DFT results

With HSE06, we obtain for GdTa3O9 in P21/m a calculated minimum direct band gap of 5.07 eV and a calculated energy gap including spin-orbit interaction of 4.88 eV.
With HSE06, we obtain for potassium tellurate in P2₁/c a calculated minimum direct band gap of 4.76 eV and a calculated energy gap including spin-orbit interaction of 4.73 eV.
Calculations on MgHgSn2P4 in I-4 with HSE06 yield a calculated minimum direct band gap of 1.30 eV and a calculated energy gap including spin-orbit interaction of 1.27 eV.
With r2SCAN, we obtain for ScAsO3 in R3m a calculated minimum direct band gap of 4.88 eV.
Calculations on NaYI4 in P2/c with HSE06 yield a calculated minimum direct band gap of 4.13 eV.
With HSE06, we obtain for Li3NbO4 in I-43m a calculated minimum direct band gap of 5.51 eV.
With HSE06, we obtain for Ba₂Sc₂O₅ (barium scandium oxide) in Ima2 a calculated minimum direct band gap of 4.19 eV.
With HSE06, we obtain for sulvanite-type copper tantalum selenide a calculated minimum direct band gap of 3.03 eV.
Calculations on RbAuTe (rubidium gold telluride) in Pmma with HSE06 yield a calculated minimum direct band gap of 1.60 eV and a calculated energy gap including spin-orbit interaction of 1.47 eV.
Calculations on Cd₄TeSe₂S in I4̄2m with HSE06 yield a calculated minimum direct band gap of 1.56 eV.
Calculations on LaBiOS₂ in P2₁/m with HSE06 yield a calculated minimum direct band gap of 1.25 eV. In the lab, LaBiOS2 (layered BiS2-type, P4/nmm) shows a band gap of 1.1 eV (ceramic, 300 K, ultraviolet photoemission).
Calculations on AgCd₂GaTe₂S₂ in Cm with HSE06 yield a calculated minimum direct band gap of 0.48 eV and a calculated energy gap including spin-orbit interaction of 0.43 eV.